{"compound": "tetragonal Li1 O4 Ti1 V1", "space_group": "P4_3, No. 78", "method": "r²SCAN+U", "B0 [GPa]": 130}
{"compound": "Zr3RhO", "space_group": "Cmcm", "method": "r²SCAN", "E_f [eV/atom]": -1.55}
{"compound": "trigonal Al6 Pd5", "space_group": "P-3m1, No. 164", "method": "r²SCAN", "phonon-limited resistivity at 300 K along the most conductive direction (r2SCAN) [μΩ-cm]": 10.55, "resistivity ratio of the least conductive to the most conductive direction at the r2SCAN level": 1.56, "electrical resistivity due to phonon scattering at 77 K, calculated with Ziman's formula and the r2SCAN functional [μΩ-cm]": 2.06, "phonon-limited (1/ρ)(dρ/dT) at T = 300 K [% per K]": 0.362, "electron transport lifetime τtr at 300 K (Drude model, r2SCAN) [fs]": 10.9, "ħω_p (r²SCAN) [eV]": 6.12}
{"compound": "cubic Co1 La4 Sn1", "space_group": "F-43m, No. 216", "method": "r²SCAN", "remark": "the magnetic order is undecided", "maximum local moment m_max [μ_B]": 0.75, "magnetisation μ0M [T]": 0.02, "unsigned degree of spin polarisation at EF [%]": 2, "energy advantage of parallel spin alignment over the best alternative arrangement [meV per magnetic atom]": -3}
{"compound": "D03 Ta3W", "space_group": "Fm-3m", "system": "(111) surface", "method": "r²SCAN", "vacuum work function [eV]": 3.90}
{"compound": "orthorhombic N2 Si1 Ti4", "space_group": "Cmcm, No. 63", "method": "r²SCAN, from the Fermi surface", "mean plasma frequency [eV]": 3.03}
{"compound": "monoclinic As1 Cd2 Ge2 P3", "space_group": "C2, No. 5", "system": "temperature: 300", "method": "Boltzmann equation in PET-MAD, on a structure that the potential relaxed and DFT didn't", "average κL at 300 K (MLIP, BTE) [W/(m K)]": 10.24, "largest eigenvalue of the κl tensor at 300 K (MLIP + BTE) [W/(m K)]": 10.76, "min. principal κL (300 K, BTE, MLIP) [W/(m K)]": 9.87, "lattice thermal conductivity anisotropy ratio κ_max/κ_min at 300 K (BTE, machine-learned potential)": 1.09, "directionally averaged lattice thermal conductivity κL of the isotopically pure crystal at 300 K from the phonon BTE with an ML potential [W/(m K)]": 10.49, "mode-averaged relative phonon linewidth ⟨Γ/ω⟩ (MLFF + BTE, 300 K) [%]": 0.92}
{"compound": "monoclinic B1 Bi1 S4 Sr1 (001)", "space_group": "C2/m, No. 12", "method": "r²SCAN+rVV10", "E_vac − E_VBM [eV]": 5.99}
{"compound": "CaTiF5", "space_group": "C2/c", "method": "HSE06", "remark": "without scattering by spins", "phonon thermal conductivity along a at 300 K from the BTE with HSE06 force constants [W/(m K)]": 4.03, "HSE06 phonon thermal conductivity in the b direction at 300 K from Boltzmann transport theory [W/(m K)]": 2.36, "lattice thermal conductivity along the c axis at 300 K (BTE, HSE06) [W/(m K)]": 2.91, "directionally averaged lattice thermal conductivity κL of the isotopically pure crystal at 300 K from the HSE06 phonon BTE [W/(m K)]": 3.17, "lattice thermal conductivity along the most conductive direction at 300 K from the Boltzmann transport equation with HSE06 [W/(m K)]": 4.22}
{"compound": "orthorhombic Ca2 Ga1 N4 Sb1", "space_group": "Pmn2_1, No. 31", "method": "r²SCAN", "volumetric mass density [g/cm^3]": 4.45, "decomposition energy ΔEd (compound minus competing phases) [meV atom⁻¹]": 132, "E_coh per atom [eV/atom]": 4.17}
{"compound": "hexagonal La2O2S", "system": "temperature: 300", "method": "PBEsol", "lattice thermal conductivity along the most conductive direction at 300 K from the Boltzmann transport equation with PBEsol [W/(m K)]": 12.18, "directionally averaged isotopically pure lattice thermal conductivity κ_lat at 300 K from the Boltzmann transport equation with the PBEsol functional [W/(m K)]": 11.05, "relative contribution of four-phonon processes to the scattering of heat-carrying modes at 300 K, from the Boltzmann transport equation with the PBEsol functional [%]": 3.7, "thermal-conductivity-weighted median phonon mean free path Λ50 at 300 K (Boltzmann transport, PBEsol) [nm]": 72.7, "a-axis lattice thermal conductivity at 300 K (BTE, PBEsol) [W/(m K)]": 12.18, "κph,b (300 K, PBEsol BTE) [W/(m K)]": 12.18, "lab value": "thermal conductivity 0.05 W/(cm K) (hexagonal, single crystal)"}
{"compound": "Gd6TeO12", "space_group": "R-3", "method": "HSE06", "theoretical smallest valence-to-conduction band separation at the same k-point [eV]": 4.62}
{"compound": "cubic Nb1 Se4 Tl3", "space_group": "I-43m, No. 217", "method": "HSEsol", "high-frequency dielectric constant": 7.67, "lowest optical phonon frequency at Γ [cm-1]": 30, "maximum zone-center phonon frequency with LO-TO splitting [cm-1]": 332}
{"compound": "orthorhombic In2 Pb1 Se2 Te2", "space_group": "Cccm, No. 66", "method": "HSE06", "theoretical smallest valence-to-conduction band separation at the same k-point [eV]": 1.87}
{"compound": "tetragonal Ag3 Ga3 Se8 Si1", "space_group": "P-4, No. 81", "system": "temperature: 300", "method": "HSE06", "lattice thermal conductivity along the c axis at 300 K (BTE, HSE06) [W/(m K)]": 1.03}
{"compound": "orthorhombic Li1 Mn1 Ni1 O4", "space_group": "Imma, No. 74", "system": "temperature: 300, grain: 20, mass of: Mn, mass: 120.0", "method": "Boltzmann equation in r²SCAN+U, with Mn's mass set to 120", "r2SCAN+U BTE mode-averaged phonon linewidth normalized by frequency at 300 K with mass substitution on one element [%]": 0.91, "relative coherence contribution to the lattice thermal conductivity at 300 K (BTE, r2SCAN+U, mass of one element modified) [%]": 1.54, "proportion of heat-carrying phonon scattering caused by 4-phonon interactions at 300 K (Peierls-Boltzmann equation, r2SCAN with a Hubbard U correction, one element assigned a different mass) [%]": 2.1, "κ-weighted median phonon MFP at 300 K with mass substitution on one element (Boltzmann transport, r2SCAN with Hubbard U) [nm]": 72.1}
{"compound": "CsDyZnTe3", "space_group": "Cmcm", "method": "r²SCAN", "cell volume per atom [Å³/atom]": 36.8, "lab value": "volume 35.46 Å³/atom (153 K, diffraction)"}
{"compound": "monoclinic Ag2 Ge1 Mg1 S4", "space_group": "Pc, No. 7", "system": "temperature: 300", "method": "Boltzmann equation in r²SCAN", "r2SCAN BTE lattice thermal conductivity at 300 K, averaged over x, y and z [W/(m K)]": 0.60, "lattice thermal conductivity along the least conductive direction at 300 K (r2SCAN) [W/(m K)]": 0.57, "κL,max/κL,min (r2SCAN, 300 K)": 1.1, "mean phonon Γ/ω (r2SCAN, 300 K) [%]": 5.2, "Wigner coherence term as a fraction of the total lattice thermal conductivity at 300 K (r2SCAN, Boltzmann transport) [%]": 27.49}
{"compound": "tetragonal Al3 Mn1", "space_group": "I4/mmm, No. 139", "method": "revTPSS", "E_f [eV/atom]": -0.21, "lab value": "Al3 Mn1 (phase not stated): formation enthalpy -15.3 kcal/mol (298 K)"}
{"compound": "cubic Cu4 Hg1 Sc1", "space_group": "F-43m, No. 216", "method": "r²SCAN", "theoretical bandgap energy [eV]": 0.00}
{"compound": "monoclinic Ag2 Ge1 S2 Te1", "space_group": "Cc, No. 9", "method": "r²SCAN", "B0 [GPa]": 49}
{"compound": "trigonal Ca9 O2 Pb3", "space_group": "P-3m1, No. 164", "method": "r²SCAN", "net spin moment [μB per atom]": 0.00}
{"compound": "AgIn3P2Se2", "space_group": "P-4m2", "system": "(001) surface", "method": "r²SCAN+rVV10", "E_vac − E_VBM [eV]": 5.98}
{"compound": "AlB2-type VB2 (11-22)", "method": "r²SCAN", "surface energy per unit area [J m⁻²]": 2.38}
{"compound": "cubic Ga1 In3 O6", "space_group": "Ia-3, No. 206", "method": "Meep, on r²SCAN with the gap of HSE06", "metalens zone efficiency at 365 nm [%]": 66.3}
{"compound": "orthorhombic Li2 S3 Si1", "space_group": "Cmc2_1, No. 36", "method": "AMSET without the carriers' screening of phonons (r²SCAN's bands fitted to HSE06's, with spin-orbit coupling)", "ratio of POP to total scattering rate for electrons in the pristine crystal at T = 600 K [%]": 93, "AMSET n-type PF_best/PF_worst at 600 K and the optimal doping for the best axis": 2.9, "(S²σ)_max along the best-performing axis (n-type, T = 600 K, AMSET) [μW/(cm K²)]": 10.7, "electrical conductivity at an electron concentration of 10¹⁹ cm⁻³ and 600 K (AMSET) [S/cm]": 15, "electron drift mobility μ computed using AMSET at a carrier density of 10¹⁹ cm⁻³ and 600 K [cm2/V·s]": 9}
{"compound": "monoclinic Cs2 Hf3 Se6", "space_group": "C2/m, No. 12", "method": "r²SCAN+rVV10", "spin polarization of the current (negative for minority spin) [%]": 0.00, "rms Fermi velocity [10⁵ m/s]": 5.52, "lowest Drude plasma frequency in any crystal direction [eV]": 0.64, "product of bulk resistivity and electron mean free path [10⁻¹⁶ Ω m²]": 29.4, "best-axis resistivity scaling figure of merit ρ0 × λ [10⁻¹⁶ Ω m²]": 19.7, "worst-axis ρλ product [10⁻¹⁶ Ω m²]": 673.9}
{"compound": "LiCaNi2Ge2", "space_group": "P-3m1", "method": "r²SCAN", "intrinsic resistivity at 300 K [μΩ-cm]": 15.7}
{"compound": "tetragonal Al2 O6 Sr3", "space_group": "I4/mmm, No. 139", "method": "HSE06", "theoretical smallest valence-to-conduction band separation at the same k-point [eV]": 3.86, "theoretical band gap with SOC [eV]": 3.68, "lab value": "Al2 O6 Sr3 (Pa-3): band gap 6.3 eV"}
{"compound": "epsilon-TaN", "space_group": "P-62m, No. 189", "method": "r²SCAN", "net spin moment [μB per atom]": 0.00}
{"compound": "monoclinic La1 S3 Sb1", "space_group": "P2_1/c, No. 14", "method": "a fit to the RPA's screening (on r²SCAN's bands)", "range-separation parameter [Å⁻¹]": 1.26}
{"compound": "orthorhombic Na1 P5", "space_group": "Pnma, No. 62", "method": "r²SCAN's bands fitted to HSE06's (with spin-orbit coupling)", "Eg used (HSE06+SOC) [eV]": 2.05}